DD-RSH-CAM predicts that Ag$_2$PbCl$_4$ [No. 12] (in the unit cell of Ag$_2$PbBr$_4$) has a calculated energy band gap of 5.34 eV. Experimentally, unstrained CdSe (P63mc) has a band gap of 1.73 eV (bulk). optB88-vdW predicts that CdSe [Fm-3m] (+2% biaxial strain in the (001) plane) has a calculated energy band gap of 0.00 eV. rVV10 gives Ga4Al4TeSe7 [P3m1] (+2% uniaxial strain along [11-20]) a calculated energy band gap of 0.54 eV. r2SCAN gives Ti3MoRu2 [P4/mmm] (on the lattice of Zr3MoRu2) a calculated energy band gap of 0.00 eV. Experiment gives unstrained V2O5 (Pmmn) an optical gap of 2.31 eV (powder, diffuse reflectance). PBE0 predicts that alpha-V$_2$O$_5$ [No. 59] (+1% equibiaxial strain in (001)) has a calculated energy band gap of 4.03 eV. BEEF-vdW gives InGeBi [No. 8] a calculated energy band gap of 0.00 eV. LDA gives YSn$_3$As$_4$ [No. 221] a calculated energy band gap of 0.00 eV. Experiment gives Li2TeS3 (P21/c) a band gap of 1.95 eV (powder, diffuse reflectance). r2SCAN predicts that Li$_2$TeS$_3$ [No. 9] (remark: doubtful: it relaxed to a cell whose proportions differ from the given one's by over 8%) has a calculated energy band gap of 2.17 eV.